Crystal, Space group, System, Functional, Remark, Result, observed
Ni4Co2Zr, No. 139, "(101)-oriented surface, 7.3 Å thick", PBEsol+DMFT, -, largest lasting moment of a d shell in the paramagnet 1.046 μB; largest instantaneous moment of a d shell 1.674 μB; mass enhancement of the quasiparticles 2.274, -
SnGe3Se3Te, No. 8, "(010)-oriented surface, 10.1 Å thick", DFT-r2SCAN, -, mean distance to the nearest neighbour 2.560 Å; distance between the film's outermost nuclei 8.290 Å; shortest distance between two atoms 2.322 Å, -
Bi2Ag2RbCs3, No. 6, "neutral Bi vacancy (site 2 of 2), supercell of 32 atoms", DFT-HSE06, -, calculated widest gap near the Fermi level 0.604 eV; calculated gap between filled and empty levels 0.426 eV; net spin moment of the cell 1 μB; largest spin moment on one atom 0.025 μB, -
Al2BP2As, No. 156, "(11-20)-oriented surface, 3.7 Å thick", PBEsol+D3(BJ), -, calculated smallest direct gap 1.673 eV, -
Ga4GeSb2Te, No. 121, "(100)-oriented surface, 6.0 Å thick", DFT-HSE06, -, calculated band gap 0.69 eV, -
ZnO, I4/m, "(110) surface, 5.8 Å film", DFT-HSE06, -, electron affinity 3.46 eV, ZnO (P63mc): electron affinity 4.42 eV (photoemission ionisation energy minus band gap)
Y2PTe, No. 166, "As at the P position, 7.69% As doping", DFT-PBEsol, -, density of states within about 0.4 eV of the Fermi level 0.345 states/eV per atom, -
Zn5CuIr2, No. 139, -, r2SCAN+SOC, doubtful, density of states within about 0.4 eV of the Fermi level 0.330 states/eV per atom, -
BiLuO3, No. 62, "Ti at the Bi position, 12.5% Ti doping", r2SCAN+D3(BJ)-ATM, -, calculated gap between filled and empty levels 1.031 eV, -
Mg4Ca3Ge4, No. 12, -, optB88-vdW, -, density of states within about 0.4 eV of the Fermi level 0.157 states/eV per atom, -
HgGa2Se2, C2/m, -, DFT-PBEsol, -, lattice constant a 6.467 Å; lattice constant b 3.736 Å; lattice constant c 11.09 Å; density 6.291 g/cm³; mean distance to the nearest neighbour 2.700 Å; mean distance from Ga to its 4 nearest neighbours 2.450 Å, -
VMo2Se6, No. 8, -, rVV10, -, magnetic moment 0.06 μB per atom, -
Ag3BrI2, No. 8, "neutral O interstitial, supercell of 30 atoms", LAK, -, calculated widest gap near the Fermi level 1.776 eV; calculated gap between filled and empty levels 1.776 eV, -
In2AuPd2, -, "slab model of the (100) surface, thickness ≈ 11 Å, indices referred to the ordered cell", DFT-PBEsol, -, work function 4.32 eV, -
PdTi10Sb5, No. 5, "neutral Ti vacancy (6-fold site), supercell of 32 atoms", DFT-PBEsol, -, density of states within about 0.4 eV of the Fermi level 1.071 states/eV per atom, -
Rh5Ta4, No. 139, "(100)-oriented surface, 4.2 Å thick", DFT-r2SCAN, -, density of states within about 0.2 eV of the Fermi level 0.745 states/eV per atom, -